Simulation summary

Co4HfTiSi4 (space group Cmmm) was studied in GGA-PBEsol, where its min. optical phonon freq. at Γ (imag. as negative) equals 115.8 cm^-1, its dimensionless electron–phonon coupling λel-ph equals 0.239 and its electron mean free path at 300 K equals 8.020 nm.
Within r²SCAN50+SOC, stannite-type Cu2HgGeS4 is found to have a calculated band gap of 3.68 eV. Experimentally, Cu2HgGeS4 (high-temperature orthorhombic, Pmn21) has a band gap of 1.6 eV.
Within HSE06, BaPbHf2O6 (space group Imm2, No. 44) is found to have a calculated smallest direct gap of 5.119 eV.
chalcopyrite zinc germanium diarsenide (space group I-42d, No. 122) (+2.4% (001) biaxial strain) was studied in PET-OMAD-S (machine-learned potential) (remark: without LO-TO splitting), where its ω_max(Γ) equals 259 cm^-1. In experiments on unstrained ZnGeAs2 (I-42d), the highest zone-centre phonon is 276 cm⁻¹ (room-temperature micro-Raman).
Within MACE-MPA-0 (machine-learned potential), Si5C (space group P3m1, No. 156) (+0.8% (0001) biaxial strain) is found to have a volume per atom of 17.2 Å^3/atom.
Ta3WMo2 (space group P4/mmm, No. 123) was studied in GGA-PBEsol, where its c33 equals 397.8 GPa, its c44 equals 67.53 GPa, its Hill-averaged Poisson ratio equals 0.351, its polycrystalline longitudinal sound velocity equals 4.840 km/s, its transverse wave speed cT in a polycrystalline solid equals 2.321 km/s and its elastic Debye temperature θD equals 306.0 K.
LuNaSSe (space group R-3m, No. 166) was studied in r²SCAN+D4, where its volume per atom equals 23.4 Å^3/atom.
Al2Ga2SbAs3 (space group Pmm2, No. 25) (+0.75% (001) biaxial strain) was studied in r²SCAN, where its strain energy equals 0.944 meV per atom and its avg. in-plane stress (+ = tension) equals 0.820 GPa.
Within DD-RSH-CAM, BaAlGaSe4 (space group Ama2, No. 40) (uniaxial strain ∥ [001]: +3%) is found to have a calculated smallest direct gap of 4.078 eV.
Within PET-OMat-S (machine-learned potential), Ti2FeH2 (space group I4/mmm, No. 139) is found to have a c44 of 65.66 GPa, a Hill-averaged Poisson ratio of 0.313, a polycrystalline longitudinal sound velocity of 6.896 km/s, a transverse wave speed cT in a polycrystalline solid of 3.597 km/s and an elastic Debye temperature θD of 564.5 K.
CrB-type vanadium monoboride (biaxially strained by +2.4% in the (100) plane, cell otherwise fixed) was studied in PET-OMAD-S (machine-learned potential) (remark: without LO-TO splitting), where its ω_max(Γ) equals 712 cm^-1.
Within HSE06+D3, TeAsCl (space group P63mc) (-2.4% uniaxial strain along [1-100]) is found to have a lattice parameter a of 3.806 Å, a unit-cell edge length c of 12.46 Å, a D_calc of 4.981 g/cm3, a mean NN distance of 2.727 Å, a minimum first-shell coordination distance d_min of Te of 2.716 Å and a maximum first-shell Te–neighbour separation r_max of 2.735 Å.
PdAuZn (space group I4mm, No. 107) was studied in r²SCAN (remark: without LO-TO splitting), where its ω_max(Γ) equals 195 cm^-1.
Ti3InGa2 (space group P4/mmm) was studied in vdW-DF3-opt1, where its density of states within about 0.2 eV of the Fermi energy equals 0.753 states/eV per atom.
Within GFN1-xTB (tight binding), SnGe3Si6 (space group Imm2, No. 44) (+1.5% (100) biaxial strain) is found to have a min. optical phonon freq. at Γ (imag. as negative) of 43.85 cm^-1.
Within HSE03+SOC, HfIr2Ga (space group I4/mmm) (-2.4% biaxial strain in the (001) plane) is found to have a density of states within about 0.2 eV of the Fermi energy of 0.239 states/eV per atom, an average electron speed at the Fermi level of 8.827 10⁵ m/s, a strain energy of 19.67 meV per atom and an avg. in-plane stress (+ = tension) of -8.525 GPa.